DFT-r2SCAN gives Si: silicon with 2 O and 2 P added, and 2 Si removed, in charge state +1, structure aa85f3 an energy referenced to the starting point of -0.26 eV.
DFT-r2SCAN predicts that LiAl(CO3)2 [R-3] has an atomic volume of 8.7 Å³ per atom.
r2SCAN+rVV10 gives tetragonal TlInTe2 a net magnetization of 0.00 μB per atom.
DD-RSH-CAM, with the vacuum from r2SCAN+rVV10 gives the (100) facet of Tl2Cu2GeS4 [Ccce] a depth of the valence band maximum below the vacuum level from DD-RSH-CAM of 4.43 eV and an electron affinity (EA) from the DD-RSH-CAM hybrid functional of 2.61 eV.
r2SCAN+rVV10 gives SrLa3AlTe3 [Pm-3m] a net magnetization of 0.00 μB per atom.
DFT-r2SCAN predicts that SmOsIrP2 [P4/nmm] has an E_form of -0.94 eV per atom.
DFT-r2SCAN gives the (100) facet of Zr2Ir6Pt7Al5 [P4/mmm] a surface energy of 2.40 J/m².
VASP (PBEsol with hybrid band edges) gives a crystal of germanium grown at 900 °C with aluminum impurities at a density of 10^19.8 cm⁻³ a log10 of the free hole concentration p in cm⁻³ of 19.80, a log10 of the compensating charge density in cm⁻³ of 12.51, a log₁₀ of the solubility C_sol in cm⁻³ of 20.46 and a supersaturation expressed as a chemical potential difference of -0.400 eV.
r2SCAN+rVV10 gives ZnO [P4_2/mnm] an atomic volume of 12.2 Å³ per atom. As measured, ZnO (P63mc) has a volume of 11.90 Å³/atom (293 K, diffraction).
band alignment in G0W0 (on r2SCAN's bands) gives the (110) surface of zinc-blende ZnS [F-43m] an E_vac − E_VBM at the G0W0 level of 7.31 eV and an EA (G0W0, most stable surface) of 3.53 eV. In the lab, the (110) surface of ZnS (F-43m) shows an ionisation energy of 7.5 eV ((110) face, photoemission) and an electron affinity of 3.8 eV ((110) face, photoemission ionisation energy minus band gap).
r2SCAN+rVV10 gives CdAl2Se4 [I-42m] an E_form of -0.94 eV per atom.
r2SCAN+rVV10 predicts that the (111) facet of TiO2-II has a semilocal electron affinity χ = E_vac − EC of 4.84 eV and an E_vac − E_VBM (semilocal DFT) of 7.90 eV. Measurements on TiO2 (anatase, I41/amd) find an ionisation energy of 7.3 eV (valence band maximum relative to vacuum). Measurements on TiO2 (rutile, P42/mnm) find an electron affinity of 4 eV (single crystal, derived from Au barrier height, assuming effective mass 9 m0, Au Schottky barrier).